Simulation summary

With DFT-PBEsol, we obtain for Sc₃In₅ (Cmmm) a heat of formation of -0.44 eV/atom.
With DFT (LDA), we obtain for TaNbO₅ (Pm) (+2.4% isotropic strain within the (001) plane) a strain-induced change in total energy of 23.29 meV/atom and a ⟨σ∥⟩ (tension positive) of 11.26 GPa.
With DFT-r2SCAN, we obtain for Rh₄Co₅Ni (P6̄m2) a calculated energy band gap of 0.00 eV.
Calculations on CdInSbTe (R3m) with DFT-PBEsol yield a volume per atom of 34.5 Å^3/atom.
Calculations on C₂₀H₁₇ClN₂O₄ (P1) with rVV10 yield a volume per atom of 9.7 Å^3/atom. In the lab, it shows a volume of 10.29 Å³/atom (296 K, diffraction).
With DFT-PBEsol, we obtain for Zr₃TiTa₂Ge₄ (Amm2) a volume per atom of 17.4 Å^3/atom.
With DFT-HSE06, we obtain for PbMoSe₄ (P1̄) a volume per atom of 26.3 Å^3/atom.
Calculations on SnGeSi4N8 (Pm) (+1% uniaxial strain along [100]) with DFT-r2SCAN yield a calculated energy band gap of 3.30 eV.
With DFT-r2SCAN, we obtain for NpAl₃ (Pm3̄m) a highest spin magnetic moment among all atomic sites of 3.538 Bohr magnetons. Measurements on it find an ordered moment of 1.3 μB (polycrystal, for Np, neutron diffraction and 237Np Mössbauer spectroscopy).
Calculations on PbZnTe₂ (R3m) (+2% isotropic strain within the (0001) plane) with evGW0@r²SCAN yield a calculated energy band gap of 1.21 eV.
Calculations on ordered Ge₀.₈₇₅Si₀.₁₂₅ (P4̄3m) with MACE-MPA-0 (machine-learned potential) yield a B0 of 75 GPa.
With DFT-HSE06, we obtain for AgI₃ (R3̄m) (under an applied pressure of 4.5 GPa) a calculated energy band gap of 0.55 eV.
Calculations on Zr2WTiTe8 (C2/m) with MGGAC yield a density of states within about 0.4 eV of the Fermi energy of 0.515 states/eV per atom.
Calculations on MnIrCoPb (F-43m) with MS0 yield a heat of formation of 0.02 eV/atom.
With HISS, we obtain for MnFe2Cd (P4/mmm) a density of states within about 0.2 eV of the Fermi energy of 0.423 states/eV per atom, a spin polarization ratio near the Fermi energy of -44.11 % and a highest spin magnetic moment among all atomic sites of 4.280 Bohr magnetons.
Calculations on CsRbV₂N₄ (F4̄3m) (-3.6% biaxial strain in (001), no Poisson relaxation) with DFT-HSE06 yield a calculated minimum direct energy gap of 1.405 eV, a strain-induced change in total energy of 40.36 meV/atom and a ⟨σ∥⟩ (tension positive) of -10.90 GPa.
Calculations on Fe₃As (Pm3̄n) with DFT-PBEsol yield a B0 of 192 GPa.
With DFT-PBEsol, we obtain for TiTaIrRu₅ (Pmm2) (at the lattice parameters of TiTaIrCo₅) an elastic Debye temperature θD of 561.5 K.
Calculations on C₁₃H₁₁Br₂N₂Sb (Cm) with GW (G0W0 from r²SCAN) yield a calculated energy band gap of 4.22 eV.
With DFT (LDA), we obtain for CdP₂ (R3m) a heat of formation of 0.13 eV/atom.
Calculations on Ge₃Cl₄Br₂ (P3̄m1) with rev-vdW-DF2 yield a volume per atom of 26.9 Å^3/atom.
Calculations on La₈In₆AlTl (Fmm2) with PET-MAD-S 1.6 (machine-learned potential) yield a lowest zone-center optical phonon frequency (negative if imaginary) of 31.16 cm-1.
With r²SCAN+D3(BJ), we obtain for Sn4SeS3Te4 (Cm) a D_calc of 5.656 g/cm3, a mean NN distance of 2.721 Å, a lattice constant a of 12.94 Å, a cell parameter along the b axis of 7.842 Å, a lattice constant c of 9.053 Å and a β (conventional cell) of 132.1 degrees.
Calculations on HfWO₄ (P4/nmm) (+2% isotropic strain within the (001) plane) with DFT-r2SCAN yield a lattice strain perpendicular to the (001) planes of -0.887 %.
With r²SCAN-L, we obtain for SrAlBr6 (Fm-3m) a heat of formation of -1.37 eV/atom.
Calculations on AgPd₂Zn (Fm3̄m) (input structure in space group I4/mmm) with PET-MAD-S 1.6 (machine-learned potential) yield a G_VRH of 25.14 GPa, a polycrystalline Young's modulus (Hill) of 70.84 GPa, a single-crystal elastic constant C11 of 138.1 GPa, a single-crystal elastic constant C12 of 125.2 GPa, a single-crystal elastic constant C44 of 56.59 GPa and a ΔE relative to Fm3̄m of -0.31 meV/atom.
Calculations on PtPd₂Cu₉ (I4/mmm) (ordered I4/mmm structure with 67% unlike-atom pairs) with DFT-r2SCAN yield a heat of formation of -0.13 eV/atom.
With r²SCAN+rVV10, we obtain for LiVBr4 (P2/m) (spins up-up-down) a calculated energy band gap of 0.53 eV.
Calculations on NiPO4 (I41/a) (at 6 GPa) with PBEsol+DMFT yield a calculated energy band gap of 3.85 eV.
With DFT (LDA), we obtain for UNiP2 (P4/nmm) (+1% biaxial strain in the (001) plane) a magnetization M of 0.23 Bohr magnetons per atom.
Calculations on NbS2 (Pa-3) with HSE06+D3(BJ) yield a calculated energy band gap of 0.00 eV. In the lab, NbS2 (phase not stated) shows a band gap of 0 eV (a metal, no gap).
With DFT-PBEsol, we obtain for Mg₃Lu₄Al (P4/mmm) a heat of formation of -0.12 eV/atom.